simple cubic Sn; r2SCAN+rVV10; density 7.02 g/cm³; cohesive energy 3.37 eV/atom; states at Fermi level 0.534 per eV per atom [lab value: Sn (I41/amd): cohesive energy = 301.7 kJ/mol; Sn (white tin, I41/amd): density = 7.3 g/cm³ (293 K)]
monoclinic Gd<sub>7</sub>Cu<sub>16</sub>ZnO<sub>32</sub> (P2); DFT-r2SCAN; bulk modulus 161 GPa
CrC7O5NHF2 (P-1); r2SCAN+rVV10; formation energy -0.7 eV/atom
Cs2Ac2Ta3NbO14 (P4mm); DFT-r2SCAN; volume 16 Å³/atom
Ho3Cu3AlSi2 (P-62m), (10-10) surface; DFT-r2SCAN; surface energy 1.5 J/m2
orthorhombic CoVO<sub>4</sub> (Cmcm), element: O, face: (1 1 2); r2SCAN+U; energy of a vacancy of O in a face -0.44 eV
wurtzite BN; the RPA on two polymorphs (on r2SCAN's orbitals); energy above the other structure by the RPA 7 meV per atom
orthorhombic Rb<sub>2</sub>PtTeO<sub>5</sub> (Cmcm); DFT-r2SCAN; volume 16 Å³/atom
tetragonal Li<sub>2</sub>ZnSnTe<sub>4</sub> (I-4); r2SCAN+rVV10; bulk modulus 29 GPa
monoclinic SnTa<sub>2</sub>SeS<sub>4</sub> (P2<sub>1</sub>/c); r2SCAN+rVV10; volume 22 Å³/atom
tetragonal BaSe<sub>3</sub> (P-42<sub>1</sub>m); DFT-r2SCAN; magnetic moment 0.0 μB/atom
tetragonal Sc<sub>4</sub>TcPt<sub>11</sub> (I4/mmm); DFT-r2SCAN; largest atomic moment 1.28 μB; magnetisation 0.00 T; size of the spin polarisation at Fermi level 0.00 %; lead of parallel spins over the best other order -15 meV per magnetic atom
(NH4)3KSn4F12 (R3); DFT-r2SCAN; volume 13 Å³/atom
monoclinic Gd<sub>2</sub>MgBe<sub>2</sub>Si<sub>2</sub>O<sub>10</sub> (P2<sub>1</sub>/c); DFT-HSE06; theoretical least direct gap 6.73 eV
Li2Cd2S3 (R-3m); r2SCAN+rVV10; shear modulus 32 GPa; Young's modulus 82 GPa
cubic Zr<sub>2</sub>Ru<sub>3</sub>OsSi<sub>2</sub> (Pn-3m); DFT-r2SCAN; density 10.26 g/cm³; energy above competing phases 64 meV/atom; cohesive energy 6.67 eV/atom
cubic Ba<sub>8</sub>Sc<sub>3</sub>HfTa<sub>4</sub>O<sub>24</sub> (Pm-3m), neutral oxygen-site vacancy; DFT-r2SCAN; change of the net moment by a vacancy 0.00 μB
Mg6Cd6Sn12BiP23 (P1); HSEsol; formation energy -0.2 eV/atom
rhombohedral CdTiO<sub>3</sub> (R3c); DFT-r2SCAN; volume 11 Å³/atom [lab value: CdTiO3 (Pna21): volume = 11.03 Å³/atom (diffraction)]
SiC (Pmc21); DFT-r2SCAN; formation energy -0.3 eV/atom [lab value: SiC (3C, F-43m): formation enthalpy = -62.7 kJ/mol (298 K)]
MoGaAl (Cmcm); DFT-r2SCAN; volume 15 Å³/atom
monoclinic LaAc<sub>3</sub>O<sub>4</sub>Te<sub>2</sub> (C2/m); DFT-HSE06; magnetic moment 0.0 μB/atom
rhombohedral BaPb<sub>7</sub>Zr<sub>7</sub>TcO<sub>24</sub> (R3); DFT-r2SCAN; formation energy -2.7 eV/atom
cubic PdPtIn<sub>2</sub> (Fm-3m); r2SCAN+rVV10; formation energy -0.6 eV/atom
triclinic LiBa<sub>7</sub>Ca<sub>8</sub>O<sub>16</sub> (P1); r2SCAN0; theoretical band gap 2.2 eV
TiNiSi-type LaPtSn (Pnma); DFT-r2SCAN; formation energy -1.1 eV/atom
rhombohedral CsSc<sub>9</sub>In<sub>8</sub>Hf<sub>3</sub>Se<sub>24</sub> (R-3m); r2SCAN+rVV10; formation energy -1.4 eV/atom
MoTc2Ge (Fm-3m); DFT-r2SCAN; magnetic moment 0.0 μB/atom
cubic NdB<sub>3</sub>C<sub>3</sub> (Pm-3n); DFT-r2SCAN; bulk modulus 259 GPa
trigonal LiNi<sub>3</sub>Al<sub>2</sub> (P-3m1); DFT-r2SCAN; volume 11 Å³/atom
monoclinic Ti<sub>4</sub>VC<sub>2</sub>N<sub>3</sub> (C2/m); DFT-r2SCAN; density 5.33 g/cm³; energy above competing phases 43 meV/atom; cohesive energy 6.76 eV/atom; states at Fermi level 0.35 per eV per atom
monoclinic Co<sub>15</sub>Ge<sub>4</sub>Si<sub>26</sub> (C2/m); DFT-r2SCAN; bulk modulus 189 GPa